- aluminum sulfide (Al2S3) [I4_1md]: SCAN+rVV10 calculated minimum direct energy gap 3.603 eV [experiment: Al2S3 (P61): band gap 4.1 eV]
- As1 Ba4 Br1 Cl1 Rh1 [P2/m], [010] axis strained by +2%, remaining dimensions unchanged: PBEsol0 calculated bandgap energy 1.93 eV
- vanadium hafnium tantalum carbide (VHfTaC3) [P-3m1]: DFT-PBEsol lowest optical-branch frequency at the BZ center (negative for an imaginary mode) 77.68 1/cm
- Ge1 O4 Pb2 [P1]: r²SCAN+rVV10 calculated minimum direct energy gap 2.240 eV
- hafnium gallium carbide (Hf2GaC) [R3m]: r²SCAN+SOC (remark: doubtful: it includes the strain energy of another functional's geometry) E_f -0.84 eV/atom
- magnesium zinc oxide (MgZn2O3) [P3m1], +4.5% (0001) biaxial strain, out-of-plane dimension fixed: mBJ calculated bandgap energy 2.93 eV [experiment: MgZn2O3 (alloy, P63mc): band gap 3.99 eV (film, optical transmission)]
- ordered Ge0.5Sn0.5S1.5Te0.5 [P3m1]: rVV10 incompressibility 38 GPa
- Sr2SSe [P4/mmm], -1.5% biaxial strain in the (110) plane: DFT-PBEsol cell volume per atom 27.5 Å³ per atom